sphalerite-type CdSe, -1% biaxial strain in the (001) plane
functional: DFT-PBE
electron effective mass: 0.05 m_e
experiment: CdSe (F-43m): electron mass = 0.119 m_e (film, doped, 10.5 nm, 4.2 K, cyclotron resonance)

Cs2PtH3F3 (Fmm2)
functional: DFT (r2SCAN)
E_form: -1.47 eV atom⁻¹

AlB3N4 (Imm2), at 1 GPa
functional: PBE+D3(BJ)
atomic volume: 10.0 A^3/atom

PbSnO2Te (I4mm)
functional: WC
DOS within ~0.2 eV of EF: 0.305 states/eV per atom

TaMo2 (I4/mmm)
functional: DFT (r2SCAN)
atomic volume: 16.4 A^3/atom

Pb2SSe (P4/mmm)
functional: PET-MAD-S 1.6 (machine-learned potential)
atomic volume: 28.2 A^3/atom

Hg2SSe (P3m1), -1% uniaxial strain along [0001]
functional: DFT (r2SCAN)
atomic volume: 27.8 A^3/atom

GaAlBAs3 (P3m1)
functional: PET-MAD-S 1.6 (machine-learned potential)
softest optical mode frequency at q = 0 (negative if unstable): 45.67 cm^-1

MnCoPdNi (Pmmm)
functional: PET-OMat-S (machine-learned potential)
softest optical mode frequency at q = 0 (negative if unstable): 143.2 cm^-1

α-GeS, +2.4% biaxial strain in the (100) plane
functional: rev-vdW-DF2
longest S bond length in the first coordination shell: 2.488 Å
out-of-plane strain normal to (100): -1.134 %

ZrV3C4 (R-3m)
functional: PET-MAD-S 1.6 (machine-learned potential)
single-crystal elastic constant C44: 196.2 GPa
Poisson's ratio (Hill): 0.212
polycrystalline longitudinal sound velocity: 8.725 km/s
polycrystalline transverse sound velocity: 5.272 km/s
elastic Debye temperature θD: 806.5 K

AuBiO2 (P4mm), on the lattice of AgBiO2
functional: optB88-vdW
⟨vF⟩: 2.253 10⁵ m/s

Sr2ZrRuO6 (P4/mmm)
functional: PET-OMat-S (machine-learned potential)
atomic volume: 13.6 A^3/atom

Ga8Te2Se5S (Pm)
functional: MACE-MPA-0+D3(BJ) (machine-learned potential)
softest optical mode frequency at q = 0 (negative if unstable): 20.98 cm^-1

HfSn3O8 (P-42m)
functional: DFT (r2SCAN)
directionally averaged hole effective mass (harmonic mean): 1.308 m_e

Ti2CdPb (Pmmm)
functional: WC
softest optical mode frequency at q = 0 (negative if unstable): 71.45 cm^-1

PbBr2 (Cmce), +1% biaxial strain in the (001) plane
functional: DFT (LDA)
E(ε) − E(0): 0.660 meV/atom
average in-plane stress (tensile positive): 0.317 GPa

RuRhNi (P3m1)
functional: PET-OMat-S (machine-learned potential)
atomic volume: 13.0 A^3/atom

WMo2N3 (P-6m2), -3% uniaxial strain along [0001], other dimensions held
functional: DFT (LDA)
DOS within ~0.4 eV of EF: 0.420 states/eV per atom

W2S3Se (P-3m1)
functional: r2SCAN+rVV10
calculated Eg^dir: 1.746 eV

Zn2Bi (P63/mmc)
functional: PET-OMAD-S (machine-learned potential)
remark: without LO-TO splitting
maximum zone-center phonon frequency (no LO-TO splitting): 151 cm^-1

IrNiSi2 (Pmn21), +3% biaxial strain in the (001) plane
functional: DFT-PBE
longest Si bond length in the first coordination shell: 2.832 Å
out-of-plane strain normal to (001): -2.751 %

GaAl5P3As3 (P3m1), at 2 GPa
functional: GFN1-xTB (tight binding)
atomic volume: 21.1 A^3/atom

CuSbSe2 (R3m)
functional: DFT-PBEsol
DOS within ~0.2 eV of EF: 0.460 states/eV per atom
⟨vF⟩: 3.734 10⁵ m/s